DFT results

| formula | symmetry | theory | atomic volume [Å3/atom] | observed |
|---|---|---|---|---|
| Si$_{2}$GeC | No. 24 | PET-OMat-S (machine-learned potential) | 15.5 | - |
| Sb$_{2}$Se$_{2}$Te | No. 166 | PBE+D3(BJ) | 27.7 | Sb2Se2Te (R3m): volume = 28.79 Å³/atom (diffraction) |
| purple gold (AuAl$_{2}$) | - | DFT (PBE) | 18.6 | volume = 18.00 Å³/atom (diffraction) |
| SiGeN$_{2}$O | No. 4 | DFT (PBE) | 13.2 | - |
| VOClBr | No. 44 | vdW-DF-C09 | 18.8 | - |
| Sr$_{3}$Zr$_{2}$NbO$_{9}$ | No. 164 | DFT (r2SCAN) | 13.9 | - |
| GaH3 | Fd-3m | PBE+D3 | 12.5 | - |
| B2 ScCu | No. 221 | DFT (r2SCAN) | 16.9 | volume = 17.26 Å³/atom (diffraction) |